Computed values

With TPSS, we obtain for Co₃PtN (Pm3̄m) a theoretical band gap E_g of 0.00 eV. With PET-OMAD-S (machine-learned potential), we obtain for Ga₄AlN₄As (R3m) a lowest zone-centre optic mode frequency (negative when imaginary) of 59.63 cm^-1. With rVV10, we obtain for SbAsOS₂ (Cmc2₁) (remark: doubtful: the cell and its end members may not have kept one structure) a mixing energy relative to As₂OS₂ and Sb₂OS₂ in the Cmc21 structure of 3.055 meV/atom. Calculations on LuTiSi (P4/nmm) (on the lattice of LuTiGe) with LDA yield a density of states within about 0.2 eV of the Fermi energy of 0.911 states/eV per atom. With LDA, we obtain for TiAgZnAl (Pmmm) (remark: without LO-TO splitting) a top zone-centre optical mode of 350 cm^-1. Calculations on Ta4WCr (P4/mmm) with PBEsol yield a density of states within about 0.2 eV of the Fermi energy of 1.055 states/eV per atom. Calculations on Mg₃CdTe₄ (P4̄3m) (at 1 GPa) with M11 yield a theoretical minimum direct band gap of 7.089 eV. Experiment gives Mg3CdTe4 (alloy, F-43m) a band gap of 2.8 eV (film). With TM, we obtain for TiGe2O6 (P-31m) a CBM effective mass of 1.25 m₀. With HSE06+D3(BJ), we obtain for AuGaTe₂ (P1) (-1% biaxial strain in the (001) plane) a theoretical band gap E_g of 0.82 eV. Calculations on CdPdAu₆ (I4/mmm) with r2SCAN (remark: doubtful) yield a density of states within about 0.2 eV of the Fermi energy of 0.291 states/eV per atom. Calculations on Mg5S3Se2 (Cm) (+2.4% biaxial strain in the (001) plane, other dimensions held) with PBEsol (remark: without LO-TO splitting) yield a top zone-centre optical mode of 338 cm^-1. With LDA+SOC, we obtain for TlHSe (Pm) (remark: doubtful: it includes the strain energy of another functional's geometry) a formation energy from the elements of -0.09 eV/atom.